Simulation summary

compound  space group  case  method  result  measured
SrSnN2O8  C2/m  -  SOGGA11-X  calculated band gap Eg 7.02 eV  -
V2MgP2O10  C2/m  -  r²SCAN  magnetic moment 0.13 μB per atom  -
Y4Zn3Ga intermetallic  R-3m  -  PET-OMat-S (machine-learned potential)  bulk modulus 58 GPa  -
C18H10Cl2O2S2  P-1  -0.75% uniaxial strain along [100]  DD-PBE0  calculated lowest direct bandgap 2.922 eV  unstrained C18H10Cl2O2S2 (P-1): optical gap = 2.08 eV (295 K, optical spectroscopy)
Sc2Y3SiTe5  C2/m  (010) biaxial strain, ε = -1.6%  r²SCAN  mean atomic volume 28.9 Å^3/atom  -
Cs8AgAuBr6 (cesium silver gold bromide)  Immm  -  GGA-PBEsol  calculated band gap Eg 2.32 eV  -
SrAg4Sn intermetallic  F-43m  -  r²SCAN  enthalpy of formation -0.24 eV per atom  -
Sr2InBi5 intermetallic  Cmmm  -  PET-MAD-S 1.6 (machine-learned potential)  Debye temperature ΘD from the average sound velocity 116.7 K  -
Cs2YbBrCl3  C2/m  -  HSE  mean atomic volume 37.6 Å^3/atom  -
Sr3Y4O9 (strontium yttrium oxide)  R3  -  HSE  calculated lowest direct bandgap 5.226 eV  -
MgZnSe2  P3m1  +1.5% uniaxial strain along [0001]  HSE06@PBE  calculated band gap Eg 2.58 eV  -
CdGe2 (cadmium germanide)  R-3m  in the unit cell of MgGe2  HSE  mean density of states in a window of roughly ±0.2 eV centred on EF 0.239 states/eV per atom; Fermi velocity averaged over the Fermi surface 12.13 10⁵ m/s  -
NaBiHf2O6  C2/m  -  GGA-PBEsol  mean atomic volume 16.5 Å^3/atom  -
In3B3N4P2  Amm2  -  DFT-LDA  mean density of states in a window of roughly ±0.4 eV centred on EF 0.179 states/eV per atom  -
TlHF2  P63/mmc  -  HSE  elastic tensor component C13 17.39 GPa; elastic tensor component C33 32.03 GPa; elastic tensor component C44 2.20 GPa; ν (Hill average) 0.416; speed of sound (longitudinal, polycrystalline) 2.249 km/s  -
K2Zr2O5  C2/m  on the lattice of K2Ti2O5  r²SCAN  average nearest-neighbor distance ⟨dNN⟩ 2.054 angstrom; mean bond length between the Zr site and its 5 nearest neighbours 1.998 angstrom  -